First-principles data

crystal; symmetry; case; functional; remark; result; experiment
Sc5Ru6Sn; P-3m1; -; r²SCAN; -; energy of formation -0.6 eV/atom; -
Hg2CdTe2Se; Imm2; -; r²SCAN+rVV10; -; volume 33 Å³/atom; -
La3IrGe2(101) slab; Pnma; -; PBEsol; -; work function 2.5 eV; -
PtS2 (platinum disulfide); P-3m1; -; HSE06; -; "calculated least direct gap 2.52 eV; calculated band gap with spin-orbit coupling 2.39 eV; density 6.11 g/cm³; energy above competing phases -33 meV/atom"; "PtS2 (hexagonal, P-3m1): density = 7.66 g/cm³ (powder); PtS2 (phase not stated): band gap = 1.03 eV (indirect)"
Dy4HgSe2; I4/mmm; -; r²SCAN+rVV10; 4f moments left out; net moment 0.0 μB/atom; -
HfZr2C2; C2/m; -; PBEsol; -; energy of formation -0.8 eV/atom; -
Y8NbV7O32; I-4; -; B3LYP; -; energy of formation -3.3 eV/atom; -
HfVB4; P6/mmm; dilute In solute; r²SCAN; -; "heat of solution of In 2.74 eV; heat of solution of In at saturation 2.74 eV; change of volume by one atom of In 2.6 Å³"; -
Tl2Hg3Te4; C2/c; -; r²SCAN+rVV10; -; "density 8.72 g/cm³; energy above competing phases -18 meV/atom; cohesive energy 2.12 eV/atom"; -
SmAg3Se3; R-3; neutral Ag vacancy, Ag-rich; r²SCAN+rVV10; -; defect formation energy 0.7 eV; -
massicot (lead(II) oxide); -; -; HSE06+D3; -; "calculated least direct gap 3.20 eV; calculated band gap with spin-orbit coupling 2.83 eV; density 10.02 g/cm³; energy above competing phases 10 meV/atom"; "band gap = 2.8 eV (massicot (β), approximate value), density = 9.64 g/cm³ (yellow, orthorhombic (massicot), 303 K, X-ray); PbO (P4/nmm): smallest direct gap = 2.84 eV (300 K, optical absorption)"
Cu2MgSnS4; I-42m; -; HSE06; -; "calculated least direct gap 1.48 eV; calculated band gap with spin-orbit coupling 1.47 eV"; band gap = 1.6 eV
RhGeTe; Pbca; -; r²SCAN; -; "shear modulus 78 GPa; Young's modulus 191 GPa"; -
CdIn2SiAs4; I-42m; vanadium-on-In substitution; the study of a defect (r²SCAN+rVV10, against HSE06's band edges); -; defect's formation energy in mid-gap, under the growth that favours it 1.10 eV; -
Ca4HfTiO8; Pnnm; -; the study of doping limits (r²SCAN, against HSE06's band edges); -; "p-type doping limit above the valence-band top 1.65 eV; n-type doping limit below the conduction-band bottom 0.34 eV"; -
Nb7Fe6; R-3m; -; r²SCAN; -; volume 15 Å³/atom; -
Li3NdSe3; R-3; -; HSE06; 4f levels left out; calculated band gap 3.2 eV; -
Sr3Rh2O7; Pbcn; -; r²SCAN; -; "density 6.15 g/cm³; energy above competing phases 10 meV/atom; cohesive energy 5.05 eV/atom; states at Fermi level 0.37 per eV per atom"; -
Y18Cu6TiSi5S42; R3; -; r²SCANh; -; energy of formation -1.8 eV/atom; -
Li12Fe3Ge(HPO4)4(PO4)4; P-1; -; r²SCAN+U; the magnetic order is undecided; net moment 0.1 μB/atom; -
MgTaIr2; Fm-3m; -; r²SCAN; -; energy of formation -0.6 eV/atom; -
BiPd2Te3; P-3m1; -; r²SCAN; -; volume 26 Å³/atom; -
YSc2Te; Cmcm; -; PBEsol; -; volume 25 Å³/atom; -
Na2ZrSe3; C2/m; -; r²SCAN+rVV10; -; bulk modulus 42 GPa; -